Calculated properties

1. As2TeS2 [No. 5]: r²SCAN+rVV10 crystal density 4.29 g cm⁻³, energy relative to competing phases 22 meV atom⁻¹, cohesive energy of the solid 3.06 eV atom⁻¹
2. GdB2C [No. 55], temperature: 300: Boltzmann equation in PET-OMat, on a structure that the potential relaxed and DFT didn't (remark: without scattering by electrons or spins; metallic, and in good metals electrons carry most of the heat; the lattice part leaves out scattering by electrons, so may be too high) lattice thermal conductivity κb at 300 K from BTE calculations with an ML potential 41.49 W m⁻¹ K⁻¹, lattice thermal conductivity along [001] at 300 K obtained by solving the BTE with MLIP force constants 40.52 W m⁻¹ K⁻¹
3. Y2Tc2O7 [No. 227]: DFT (r2SCAN) net magnetic moment per magnetic atom with unconstrained spin directions 0.00 μB
4. AlV2O4 [No. 109]: hybrid DFT (HSE06) formation energy per atom -2.87 eV atom⁻¹
5. Sc2VN3 [No. 12]: DFT (r2SCAN) formation energy per atom -1.85 eV atom⁻¹
6. BNO4 [No. 9], (22-1) face: r²SCAN+rVV10 (remark: perhaps lowered by a distortion) E_surf 0.40 J m⁻²
7. FeGa [No. 62], (102) face: DFT (r2SCAN) work function Φ 4.36 eV
8. NaAuHfO3 [Imma]: DFT (r2SCAN) magnetic moment per atom 0.00 μB per atom
9. Ni2SiO4 [Pnma], (100) surface: r²SCAN+U ionization potential (IP) 5.63 eV
10. Ti4Ru3Cu3 [Pm]: DFT (r2SCAN) crystal density 8.31 g cm⁻³, energy relative to competing phases 8 meV atom⁻¹, cohesive energy of the solid 5.47 eV atom⁻¹, Fermi-level density of states 0.31 per eV per atom
11. SrV4O9 [No. 85]: r²SCAN+U largest altermagnetic band splitting 0.07 eV, mean altermagnetic band splitting 0.024 eV, energy by which the lowest altermagnetic ordering is favored over its best non-AM competitor -0.1 meV per magnetic atom
12. LaAgRuO4 [No. 1]: r²SCAN+U volume 13.8 Å³ per atom
13. K4(SeS)(CO3) [No. 156]: DFT (r2SCAN) magnetic moment per atom 0.00 μB per atom
14. alpha-lithium iron(III) phosphate: r²SCAN+U volume 11.1 Å³ per atom; vs measured: Li3Fe2(PO4)3 (R-3): volume = 11.19 Å³/atom (diffraction)
15. FeInO2F2 [I41md]: DFT (r2SCAN) G-modulus 52 GPa, Young modulus 139 GPa
16. NbSe (niobium monoselenide) [No. 11]: r²SCAN+rVV10 volume 20.1 Å³ per atom
17. beta-lithium phosphate: DFT (r2SCAN) formation energy per atom -2.59 eV atom⁻¹; vs measured: formation enthalpy = -2096 kJ/mol (powder, 298.15 K, evaluated thermochemical data)
18. VTe2 (vanadium ditelluride) [No. 164]: r²SCAN+rVV10 volume 25.8 Å³ per atom; vs measured: VTe2 (C2/m): volume = 24.47 Å³/atom (diffraction)
19. Sc2Mn3Co [No. 12], double counting: fixed, bands: pbesol, kelvin: 600: PBEsol+DMFT at 600 K with a fixed double counting, paramagnetic DMFT gap in the paramagnetic phase 0.0 eV, long-time local moment from DMFT 2.12 μB, DMFT instantaneous local magnetic moment 2.82 μB
20. CaIrGe2 [No. 63]: DFT (r2SCAN) bulk modulus 76 GPa
21. TiCoZnSb2 [No. 6]: r²SCAN+rVV10 formation energy per atom -0.38 eV atom⁻¹
22. Ba2Ti3Sb4 [Ibam]: DFT (r2SCAN) maximum magnetic moment on an individual atom 1.13 μB, net magnetization 0.16 T, absolute spin polarisation at the Fermi level 98 %, energy by which FM order is favored over the best competing order 5 meV per magnetic atom
23. AlRhO3 [No. 194]: DFT (r2SCAN) formation energy per atom -2.12 eV atom⁻¹
24. Li3Co2Pt7Ga4 [P4/nmm]: DFT (PBEsol) (remark: the magnetic order is undecided) magnetic moment per atom 0.00 μB per atom